DFT results

| Crystal | Symmetry | observed | Functional | Result |
|---|---|---|---|---|
| tetragonal beta-bismuth trioxide | - | band gap 2.58 eV (β, tetragonal) | hybrid DFT (HSE06) | calculated direct gap Eg^dir 2.56 eV |
| monoclinic HfZrSe2S4 | #6 | - | hybrid DFT (HSE06) | calculated direct gap Eg^dir 1.42 eV |
| rhombohedral Li8PbO6 (octalithium plumbate) | #148 | - | hybrid DFT (HSE06) | calculated direct gap Eg^dir 4.21 eV |
| CaMgMo2O8 | P-3m1 | - | hybrid DFT (HSE06) | calculated direct gap Eg^dir 5.73 eV |
| monoclinic AcTaO4 | #15 | - | hybrid DFT (HSE06) | calculated direct gap Eg^dir 6.29 eV |
| tetragonal LiGaCl4 (lithium tetrachlorogallate) | #82 | - | DFT (r2SCAN) | calculated direct gap Eg^dir 5.45 eV |
| monoclinic KNa2TaO4 | #13 | - | DFT (r2SCAN) | calculated direct gap Eg^dir 4.74 eV |
| double perovskite LiBa2ReO6 | - | - | hybrid DFT (HSE06) | calculated direct gap Eg^dir 3.30 eV |
| tetragonal CsSn2Br5 | #140 | optical gap 3.3 eV (powder, diffuse reflectance) | hybrid DFT (HSE06) | calculated direct gap Eg^dir 3.34 eV |
| rhombohedral SbAsI6 | #146 | - | hybrid DFT (HSE06) | calculated direct gap Eg^dir 2.57 eV |
| hexagonal ScNbN2 | #194 | - | hybrid DFT (HSE06) | calculated direct gap Eg^dir 0.42 eV |
| CaHI | P4/nmm | density 3.76 g/cm³ (PbFCl type) | HSE06+D3 | calculated direct gap Eg^dir 4.26 eV; mass per unit volume 4.21 g cm⁻³; decomposition energy ΔEd (compound minus competing phases) -43 meV per atom |
| ThAg2As2 | P-3m1 | - | hybrid DFT (HSE06) | calculated direct gap Eg^dir 1.78 eV; mass per unit volume 8.70 g cm⁻³ |
| normal spinel magnesium orthostannate | #227 | - | hybrid DFT (HSE06) | calculated direct gap Eg^dir 3.77 eV |
| tetragonal LiHgS | #139 | - | hybrid DFT (HSE06) | calculated direct gap Eg^dir 2.91 eV |
| hexagonal AlB4O6N | #186 | - | hybrid DFT (HSE06) | calculated direct gap Eg^dir 9.74 eV |
| cubic Li2GeF6 (lithium hexafluorogermanate) | #225 | - | hybrid DFT (HSE06) | calculated direct gap Eg^dir 8.34 eV; mass per unit volume 3.09 g cm⁻³; decomposition energy ΔEd (compound minus competing phases) 256 meV per atom |
| orthorhombic LiCaN | #62 | - | hybrid DFT (HSE06) | calculated direct gap Eg^dir 2.42 eV; mass per unit volume 2.40 g cm⁻³; decomposition energy ΔEd (compound minus competing phases) -37 meV per atom |
| monoclinic RbSbCl3F | #11 | - | hybrid DFT (HSE06) | calculated direct gap Eg^dir 3.55 eV |
| β-magnesium molybdate | - | optical gap 4.97 eV (the energy at which the edge's Urbach tails converge, from 100 to 500 K, by optical absorption, on a single crystal) | hybrid DFT (HSE06) | calculated direct gap Eg^dir 5.21 eV |
| tetragonal TaVFe2Sb2 | #115 | - | DFT (r2SCAN) | calculated direct gap Eg^dir 0.44 eV |
| monoclinic Li2CoO3 | #15 | - | r²SCAN+U | calculated direct gap Eg^dir 1.61 eV |
| rhombohedral Pb2BiNbO6 | #146 | - | hybrid DFT (HSE06) | calculated direct gap Eg^dir 4.22 eV; mass per unit volume 8.20 g cm⁻³; decomposition energy ΔEd (compound minus competing phases) 58 meV per atom |
| KCuTiS3 | Pnma | - | hybrid DFT (HSE06) | calculated direct gap Eg^dir 1.01 eV |
| Ag7CuI5Br3 | R3m | - | hybrid DFT (HSE06) | calculated direct gap Eg^dir 2.26 eV |
| anti-Ruddlesden-Popper Ca4P2O | - | - | hybrid DFT (HSE06) | calculated direct gap Eg^dir 2.29 eV |
| orthorhombic RbMgAlF6 | #74 | - | hybrid DFT (HSE06) | calculated direct gap Eg^dir 9.11 eV |
| monoclinic TeO2 (tellurium dioxide) | #14 | TeO2 (alpha-TeO2 (paratellurite), P41212): smallest direct gap 3.79 eV (powder, diffuse reflectance spectroscopy) | hybrid DFT (HSE06) | calculated direct gap Eg^dir 3.27 eV |
| orthorhombic V2O5 (vanadia) | #62 | V2O5 (Pmmn): smallest direct gap 2.3 eV (powder, diffuse reflectance) | hybrid DFT (HSE06) | calculated direct gap Eg^dir 3.73 eV |
| rhombohedral KNbO3 (potassium niobium oxide) | #148 | - | hybrid DFT (HSE06) | calculated direct gap Eg^dir 5.59 eV |
| orthorhombic SbAsF6 | #43 | - | hybrid DFT (HSE06) | calculated direct gap Eg^dir 6.03 eV; calculated Eg^SOC 5.99 eV |
| tetragonal MgIn2SnP4 | #111 | - | hybrid DFT (HSE06) | calculated direct gap Eg^dir 1.46 eV |